Computed values

According to LDA, a (100)-oriented surface of InAl2AsSb2 (I-4m2) (4.3 Å thick film) has a calculated Eg of 0.9 eV.
At the PBEsol level, Te (P4/mmm) shows an a of 3.151 angstrom, a c-axis length of 3.149 angstrom, a crystal density of 6.779 g/cm^3, an average nearest-neighbor distance of 3.149 angstrom and a mean nearest-neighbour (NN) distance of tellurium for a coordination number of 6 of 3.150 angstrom. Measurements on Te (hexagonal-rhombohedral, P3121) find a density of 6.24 g/cm³ (293 K).
According to PET-MAD-S 1.6 (machine-learned potential), carbon (C) (R-3) has an average volume per atom of 6 A^3/atom. When C (Fd-3m) is measured, the volume is 5.67 Å³/atom (323 K, diffraction).
At the LDA level, Mo2CB (R-3m) shows a density of states within about 0.4 eV of the Fermi energy of 0.407 states/eV per atom.
At the PET-OMat-S (machine-learned potential) level, a (010)-oriented surface of Fe4Ni (Fmmm) (3.9 Å thick film) shows a surface energy of 2.4 J m-2.
According to PBEsol, ScGaO3 (C2/m) (remark: without LO-TO splitting) has a highest-frequency Γ mode without LO–TO splitting of 721 cm^-1.
At the PBE level, a two-dimensional structure of MoSeTe (remark: doubtful: it includes the strain energy of another functional's geometry) shows an E_f of -0.5 eV atom⁻¹.
At the r2SCAN+D3(BJ) level, Ca2ZrTiO6 (I4/m) shows a calculated Eg of 3.4 eV.
According to MEAM (force field), Fe4Co6Mn5Ni (Fmmm) has a bulk modulus of 184 GPa.
At the PBEsol level, a B dopant on a Si site (next to 3 Si and 1 Sn) in Si3Ge2Sn (P3m1) (substituted fraction x = 1/12) shows a density of states within about 0.4 eV of the Fermi energy of 0.098 states/eV per atom.
At the SevenNet-l3i5 (machine-learned potential) level, neutral Si on the C site (site 1 of 2) in silicon carbide (SiC) (P-6m2) (36-site supercell, μ_Si at the Si-rich limit) (remark: doubtful: it includes the strain energy of another functional's geometry) shows an E_form of 1.5 eV.
At the PBE+D3 level, neutral Al on the In site (site 2 of 3) in In5AlSb6 (Pmm2) (24-site supercell, all Δμ = 0 relative to the elemental phases) (remark: doubtful: it includes the strain energy of another functional's geometry) shows an E_form of -0.1 eV.